Calculations on Ge1 Mo2 Nb4 Si3 (space group Immm) with rev-vdW-DF2 (remark: doubtful: it includes the strain energy of another functional's geometry) yield a ΔE relative to the Amm2 configuration of -1.427 meV atom⁻¹.
With DFT-r2SCAN, we obtain for N6 Sc1 Ti5 (space group C2/m) a formation energy from the elements of -2.01 eV per atom.
Calculations on CsKCa2P2 (space group P4mm) with PET-OMat-S (machine-learned potential) yield a VRH shear modulus G of 7.80 GPa, a VRH Young's modulus of 20.97 GPa, a C11 of 45.01 GPa, a C12 of 6.90 GPa, a C13 of 15.58 GPa and a C33 of 35.46 GPa.
With HSE06+D3(BJ), we obtain for C10H4Cl5NO2S (space group P-1) a softest optical mode frequency at q = 0 (negative if unstable) of 28.87 cm^-1.
Calculations on La2 Sb1 Te1 (space group Imma) with DFT-r2SCAN yield a formation energy from the elements of -1.73 eV per atom.
With DFT-r2SCAN, we obtain for As1 Sc3 Te4 Zn1 (space group P1) a density of 4.274 g/cm3, a mean nearest-neighbour distance of 2.647 Å, a lattice parameter along the a axis of 7.653 Å, a lattice parameter b of 7.656 Å, a c-axis lattice parameter of 11.68 Å and an average distance from the Sc site to its 4 nearest neighbors of 2.759 Å.
With SevenNet-0 (machine-learned potential), we obtain for Ir2 Mg2 Sc1 Ti1 Zn2 (space group P-4m2) (remark: without LO-TO splitting) an ω_max(Γ) of 271 cm^-1.
With DFT-PBEsol, we obtain for Fe3 Ni6 Pd1 Pt2 (space group Pmm2) a magnetization M of 1.14 Bohr magnetons per atom.
Calculations on Co2 Fe1 Ni9 (space group P4/mmm) with EAM (force field) yield a softest optical mode frequency at q = 0 (negative if unstable) of 109.6 cm^-1.
Calculations on O4 Si1 Sn1 (space group F-43m) with DFT-PBEsol (remark: without LO-TO splitting) yield an ω_max(Γ) of 1080 cm^-1.
In experiments on unstrained CaZrO3 (Pnma), the volume is 12.87 Å³/atom (diffraction). Calculations on orthorhombic calcium zirconium trioxide (space group Pnma) (+1.6% uniaxial strain along [010]) with DFT-PBEsol yield a V/N of 12.9 Å3/atom.
Calculations on Bi1 In3 Pb1 (space group P2_1/m) with DFT-r2SCAN yield a V/N of 29.6 Å3/atom.
Calculations on monoclinic AlNbO4 (space group C2/m) (-0.75% uniaxial strain along [010]) with evGW0@PBEsol yield a calculated electronic band gap of 6.24 eV.
Calculations on Co2Ga2Se5 (space group P-3m1) with r2SCAN+rVV10 yield a C13 of 18.29 GPa, a C33 of 59.56 GPa, a C44 of 13.89 GPa, a max. atomic spin moment ms of 1.183 Bohr magnetons, an atomic orbital magnetic moment (most magnetic element) of 0.040 Bohr magnetons and a Poisson's ratio (Voigt–Reuss–Hill average) of 0.269.
With DFT-r2SCAN, we obtain for Cu2ZnGaTe4 (space group Ama2) a formation energy from the elements of -0.32 eV per atom.
Calculations on C28H26Ge2 (space group P-1) with TASK yield a calculated electronic band gap of 1.23 eV.
With SevenNet-0 (machine-learned potential), we obtain for Al1 Cu2 Sc1 Se4 (space group I-42m) a C44 of 20.91 GPa and a Poisson's ratio (Voigt–Reuss–Hill average) of 0.384.
With DFT (LDA), we obtain for Cl2 Hg1 Pb2 Te2 (space group C2/m) a V/N of 28.3 Å3/atom.
Calculations on I1 Li6 O5 P1 (space group F-43m) (+1% biaxial strain in the (001) plane) with DFT-HSE06 (remark: doubtful) yield a directionally averaged hole effective mass (harmonic mean) of 2.832 m_0.
Calculations on Fe7 Ni1 (space group Pmmm) (+2% biaxial strain in the (100) plane, other dimensions held) with PET-OMat-S (machine-learned potential) yield a total energy per atom referenced to zero strain of 8.885 meV atom⁻¹ and an average of the two in-plane principal stresses (tension taken as positive) of 6.106 GPa.
Calculations on Ca2 Ga2 O5 (space group Ima2) (+1% biaxial strain in the (001) plane) with PET-OMat-S (machine-learned potential) yield a V/N of 12.7 Å3/atom.
With DFT-r2SCAN, we obtain for Co5 Nb1 W4 (space group P4/mmm) a V/N of 13.2 Å3/atom.
With r2SCAN+D3(BJ)-ATM, we obtain for C3H9ClSi (space group P2_1/m) (at 8 GPa) a directionally averaged hole effective mass (harmonic mean) of 1.293 m_0.
Calculations on P4Se2S3 (space group C2/c) with r2SCAN+rVV10 yield an onset energy of strong light absorption (abs. coeff. 10/μm) of 1.627 eV, a reflectance R at λ = 589 nm of 31.95 %, a real part of the complex refractive index at 589 nm of 3.384, a real part of the complex refractive index at 193 nm of 2.115 and an optical extinction coefficient at a wavelength of 193 nm of 1.533.
Calculations on Hg2 Pb1 S1 Se2 (space group P3m1) with DFT-HSE06 (remark: doubtful: it includes the strain energy of another functional's geometry) yield a formation energy from the elements of -0.24 eV per atom.
With DFT-HSE06, we obtain for wolframite-type nickel(II) molybdate (-2% biaxial strain in the (001) plane) a lattice parameter along the a axis of 4.514 Å, a lattice parameter b of 5.573 Å, a c-axis lattice parameter of 4.931 Å, a density of 5.854 g/cm3, a mean nearest-neighbour distance of 1.846 Å and a smallest first-neighbour distance of molybdenum of 1.767 Å.
Calculations on Mg1 Pb1 Se4 Sn2 (space group P2/m) (+5.4% shear strain between [100] and [010]) with MS2 yield a calculated electronic band gap of 0.00 eV.
Calculations on C14H14N4S4 (space group P-1) with vdW-DF3-opt2 (remark: doubtful: the gap is so narrow that the bands may be crossed or inverted) yield a calculated direct gap Eg,dir of 0.076 eV.
Calculations on Al3 Fe1 Ir2 (space group P4/mmm) with DFT-PBEsol yield a magnetization M of 0.02 Bohr magnetons per atom.
With PET-MAD-S 1.6 (machine-learned potential), we obtain for Cu2 N2 Ti1 (space group P-3m1) a bulk modulus of 188 GPa.
Calculations on UPd2Al3 (space group P6/mmm) with HISS (remark: not the ground state) yield a magnetization M of 0.47 Bohr magnetons per atom.
Calculations on carbon bisulfide (space group P4_2/mnm) with HSE06+D3 (remark: doubtful) yield a directionally averaged hole effective mass (harmonic mean) of 1.117 m_0.